formula; symmetry; system; functional; remark; result; experimental value
NbSi₂Ti; Pmm2; -; PET-OMat-S (machine-learned potential); -; wavenumber of the lowest-lying optical phonon at the Brillouin zone centre (negative if imaginary) 100.2 cm^-1; -
GeSi₅W₃; Fmm2; at 4 gigapascals; PBE; doubtful; DOS within ~0.2 eV of EF 0.101 states/eV per atom; -
CGe₂O₂; I4̄m2; -0.5% (001) biaxial strain; PBE0@PBE; -; calculated minimum direct band gap 3.514 eV; -
Zr2Al3C4; P63/mmc; -; MACE-MPA-0 (machine-learned potential); -; V/N 12.1 Å3/atom; -
GeN₄Si₂; P2₁/m; -; vdW-DF; -; conduction-band effective mass 0.51 m0; -
OSrTeZn; Cmcm; -; HSE06@PBE; -; calculated minimum direct band gap 2.235 eV; -
CLi; Immm; +3% (010) biaxial strain; PBE; -; calculated minimum direct band gap 3.607 eV; -
fcc Ru; -; -; LAK; -; "elastic stiffness c44 219.2 GPa; Voigt-Reuss-Hill Poisson ratio ν_VRH 0.254; isotropic aggregate VP 6.484 km/s; vt (polycrystal) 3.725 km/s; ΘD (elastic) 509.3 K"; "Ru (P63/mmc): longitudinal speed of sound = 6530 m/s, transverse speed of sound = 3668 m/s (polycrystal, 293 K), Debye temperature = 555 K (compiled low-temperature limit); Ru (hcp, P63/mmc): Poisson's ratio = 0.25 (298 K, annealed)"
Al₂CoTi; P4/mmm; -; RPBE; -; "DOS within ~0.2 eV of EF 0.871 states/eV per atom; mean carrier speed at the Fermi energy 3.051 10⁵ m/s"; -
Hf₂S₂Se₄Zr; -; freestanding sheet, under an in-plane biaxial strain of +2%; PBE; -; "energy relative to the unstrained structure 8.110 meV atom⁻¹; mean in-plane 2D stress (positive = tensile) 1.542 N/m"; -
As₂BiPZn₃; P6̄m2; -; r²SCAN; -; DOS within ~0.2 eV of EF 0.139 states/eV per atom; -
KLaTiNbO6; F-43m; -; PBEsol; -; V/N 12.3 Å3/atom; -
hexagonal MoP; -; -; PBE; -; "DOS within ~0.2 eV of EF 0.407 states/eV per atom; mean carrier speed at the Fermi energy 6.005 10⁵ m/s"; -
GaSc2In2N5; R3m; -; revPBE; doubtful; hole effective mass (harmonic mean over directions) 0.698 m0; -
AlNPSb; P3m1; keeping the GaAlNP lattice; LDA+SOC; -; calculated E_gap 0.00 eV; -
CdZnSeTe; Pmm2; -2.4% biaxial strain in the (100) plane, other dimensions held; BLYP+D3; -; "energy relative to the unstrained structure 12.60 meV atom⁻¹; average of the two in-plane principal stresses (tension taken as positive) -3.020 GPa"; -
Ga₄InP₅; Imm2; -; LDA; -; ΔEf -0.37 eV per atom; -
GeO₈Si₂Sn; P2/m; -; SevenNet-l3i5 (machine-learned potential); -; V/N 9.4 Å3/atom; -
S₄SnTl₂Zn; C2/m; -; MACE-MPA-0 (machine-learned potential); -; V/N 24.2 Å3/atom; -
AsInS₄; -; freestanding sheet, under an in-plane biaxial strain of +2%; PBE+D3; doubtful: the average over energy may be far from the value at the Fermi level itself, and can even change the other way; DOS within ~0.2 eV of EF 0.384 states/eV per atom; -
IrCoAl2; P4/mmm; -1% uniaxial strain along [110]; MACE-MPA-0 (machine-learned potential); -; "energy relative to the unstrained structure 1.224 meV atom⁻¹; uniaxial stress (tension positive) -3.094 GPa"; -
AlGa₂In₃N₆; P31m; -; PBEsol; -; V/N 13.2 Å3/atom; -
OSeV; Cmmm; ε = -3.6% along [100], all other strain components zero; PBEsol; -; net spin moment 0.33 μB/atom; -
Li₂Se₄SnZn; I4̄; (001) in-plane biaxial strain of +2%, no out-of-plane cell relaxation; HSE06; -; calculated E_gap 2.36 eV; unstrained Li2Se4SnZn (Pc): band gap = 2.0 eV (powder, diffuse reflectance)